SnGe2C [R3m], at 2 GPa
functional: r²SCAN
dilatation ΔV/V: -2.056 %

A15 trichromium silicide, under biaxial strain of -1% in the (111) plane
functional: r²SCAN
mean atomic volume: 11.1 Å3/atom
lab value: unstrained Cr3Si (Pm-3n): volume 11.81 Å³/atom (diffraction)

CdMgTe2 [P4/mmm]
functional: HSE
remark: without LO-TO splitting
highest optical phonon frequency at Γ: 139 cm^-1

TiAl3Co4 [Im-3m]
functional: r²SCAN
mean atomic volume: 11.6 Å3/atom

barium sulphide [P63/mmc]
functional: DFT-LDA
mean atomic volume: 30.6 Å3/atom
lab value: BaS (Fm-3m): volume 32.58 Å³/atom (diffraction)

CsVN2 [Fd-3m]
functional: HSE
wavenumber of the lowest-lying optical phonon at the Brillouin zone centre (negative if imaginary): 90.38 cm^-1

delafossite AgInO2 [R-3m], -1% uniaxial strain along [11-20]
functional: HSE
wavenumber of the lowest-lying optical phonon at the Brillouin zone centre (negative if imaginary): 81.21 cm^-1

Y2VAsO8 [I-4m2]
functional: WC
remark: doubtful: it includes the strain energy of another functional's geometry
mixing energy relative to YVO4 and YAsO4 in the I41/amd structure: -0.643 meV/atom

InAl4N5 [I-4]
functional: PET-OMAD-S (machine-learned potential)
mean atomic volume: 11.3 Å3/atom

YO2 [C2/m]
functional: HSE
calculated band-gap energy: 5.88 eV

MgMnC2O6 [R-3], -1% biaxial strain in the (10-10) plane
functional: PBEsol+DMFT
maximum long-time d-shell magnetic moment in the paramagnetic phase: 4.869 μ_B
largest instantaneous d-shell moment m_inst: 4.882 μ_B

SrLiO2 [P4/mmm]
functional: r²SCAN
remark: doubtful
intraband plasma frequency ωp (E ∥ c): 0.669 eV
product of resistivity and electron mean free path along the c direction: 134.9 10⁻¹⁶ Ω m²